First-principles data

[PET-OMat-S (machine-learned potential)] Ga5P2As2Sb (I-4m2): V/N = 24 Å3/atom
[LDA+SOC] MoSeS (molybdenum sulfide selenide) (Pm): calculated energy band gap = 0.6 eV; vs measured: MoSeS (P3m1): optical gap 1.68 eV (film, 1 layer, photoluminescence)
[DFT (PBEsol)] PdTiSi2 (P2_1/m), (010) face, 3.5 Å slab: avg. NN distance r_NN = 2.454 Å, height difference between the highest and lowest nuclei in the film = 2.174 Å, shortest nearest-neighbor distance = 2.317 Å
[DFT (PBE)] ZnMgSe2 (P3m1): average electron effective mass = 0.14 mₑ
[r2SCAN meta-GGA] CdZnTe2 (P3m1), neutral H interstitial, 36-atom cell, from the pure elements (remark: doubtful): E_form = 2.2 eV
[DFT (PBE)] PtPd2Ni3Si3 (Amm2), (010) surface, 21.3 Å film: N(E) within ~0.2 eV of E_F = 0.292 states/eV per atom
[PW91] FeB-type hafnium monosilicide, (001) face, 15.6 Å slab: N(E) within ~0.2 eV of E_F = 0.552 states/eV per atom
[PET-MAD-S 1.6 (machine-learned potential)] TiNbCN (C2/m): softest optical mode frequency at q = 0 (negative if unstable) = 165.9 cm⁻¹
[DFT (PBEsol)] Pd2CaSi2 (I4/mmm): cell parameter a = 4.160 Å, unit cell dimension c = 9.862 Å; vs measured: a = 4.22, c = 9.77 Å
[DFT (PBEsol)] NiPdGe (P4/nmm), neutral Ni antisite on the Pd site, 24-site supercell, all Δμ = 0 relative to the elemental phases: E_form = 0.8 eV
[DFT (PBE)] Zn4CdTe5 (I-4m2): cell parameter a = 4.428 Å, unit cell dimension c = 31.37 Å, crystallographic density D_x = 5.463 g/cm³, avg. NN distance r_NN = 2.698 Å, shortest nearest-neighbor distance = 2.679 Å
[PBE+D3(BJ)] GaInSeTe (P3m1), Si dopant on a Ga site (next to 1 In and 3 Te), 1/8 substitution: substitutional energy = 1.4 eV
[DFT-LDA] CoFe7 (Im-3m), neutral Fe antisite on the Co site, supercell size: 32 atoms: N(E) within ~0.4 eV of E_F = 0.979 states/eV per atom, near-E_F spin polarization = 19.12 %, total spin magnetic moment of the cell = 70.18 Bohr magnetons, largest local magnetic moment (spin contribution) = 2.349 Bohr magnetons
[r2SCAN meta-GGA] CoPt2NiSi4 (Pm), Al substituting for Ni, 1 in 4: N(E) within ~0.4 eV of E_F = 0.296 states/eV per atom
[r²SCAN+D3(BJ)] Sb2SeTe2 (R3m), 2D slab, 2-layer-thick film: cleaving energy = 0.4 J/m^2
[PET-OMat-S (machine-learned potential)] Mo3MnAl2 (P4mm): V/N = 15 Å3/atom
[r2SCAN meta-GGA] NiPd2PtGe4 (Pm), As dopant on a Ge site (next to 2 Ni, 3 Pd and 1 Pt), dopant: As, 6.25%: N(E) within ~0.4 eV of E_F = 0.312 states/eV per atom
[HSE06 hybrid DFT] PdP2 (palladium diphosphide) (C2/c), (001) face, 12.4 Å slab: work function φ = 5.2 eV
[PBE+D3(BJ)] Bi3SbTe6 (Cm), 2D slab, 2-layer-thick film: cleaving energy = 0.5 J/m^2
[PBEsol+U] Cd2SnO4, (010) film, about 10 Å thick, with Zn for the outermost Cd: valence band maximum below the vacuum level = 6.8 eV
[r2SCAN meta-GGA] Rb3As (P63/mmc), S substituting for As, 1 in 6: cell parameter a = 6.068 Å, unit cell dimension c = 10.75 Å, ⟨d_NN⟩ (dopant site, 11-fold coordination) = 3.782 Å, ΔV_atom/V_atom = -0.318 %
[DFT (PBE)] PdCrSb2, (10-10) film, about 7 Å thick, with P for the outermost Sb: N(E) within ~0.2 eV of E_F = 0.574 states/eV per atom, near-E_F spin polarization = 19.60 %, largest local magnetic moment (spin contribution) = 2.742 Bohr magnetons
[r2SCAN meta-GGA] Ta3Ti3C4Si2 (P3m1), neutral missing Ta atom (site 1 of 3), supercell size: 48 atoms: N(E) within ~0.4 eV of E_F = 0.314 states/eV per atom
[DFT (PBE)] Ni2SSe (P-6m2): cell parameter a = 3.570 Å, unit cell dimension c = 5.241 Å, crystallographic density D_x = 6.559 g/cm³, avg. NN distance r_NN = 2.428 Å, shortest nearest-neighbor distance = 2.414 Å